First-principles data

AlScN2 (space group P2/m, monoclinic) by DD-r2SCANH => computed bandgap energy 2.0 eV
NiSi (space group C2/m), on the lattice of PtSi by HSE12s => computed bandgap energy 0.0 eV; vs experiment: unstrained NiSi (Pnma): band gap = 0 eV (a metal, no gap)
NiMoAs (space group P-62m, hexagonal) by DFT (LDA) => computed bandgap energy 0.0 eV
MgCN2 (space group Pnma, orthorhombic), under 3 GPa by DD-RSH-CAM => computed bandgap energy 7.2 eV
A15 V3Ir (space group Pm-3n), +3% uniaxial strain along [001] by LDA (VWN) => computed bandgap energy 0.0 eV; vs experiment: unstrained V3Ir (A15, Pm-3n): band gap = 0 eV (a metal, no gap)
scheelite-type CaSeO4 by DFT-HSE06 => computed bandgap energy 5.6 eV
Sn2Co (space group I4/mcm, tetragonal), +3% axial strain along [110] at fixed cross-section by SG4 => computed bandgap energy 0.0 eV
MgRh2CuB (space group P4/mmm) by DFT-HSE06 => computed bandgap energy 0.0 eV
TiZr3O (space group Pm-3m, cubic) by LDA+SOC => computed bandgap energy 0.0 eV
WO2 (space group Fm-3m, cubic), under 15 GPa by DFT-r2SCAN => computed bandgap energy 0.0 eV
rock salt InN (space group Fm-3m, cubic), uniaxially strained by -0.5% along [111] by DFT (LDA) => computed bandgap energy 0.2 eV; vs experiment: unstrained InN (P63mc): band gap = 0.7 eV (photoluminescence)
Hg2Cd3Se5 (space group R3m, rhombohedral) by HLE17 => computed bandgap energy 0.6 eV
Sr2Rh3Al (space group R-3m), on the lattice of Ca2Rh3Al by LAK => computed bandgap energy 0.0 eV
SrLiNaSiO4 (space group I-4, tetragonal) by DFT (LDA) => computed bandgap energy 4.8 eV
Sc4Sb3Se (space group Cmmm) by DFT-r2SCAN => computed bandgap energy 0.0 eV
GaLuRb2Br6 (space group R-3, rhombohedral) by DSH+SOC => computed bandgap energy 5.1 eV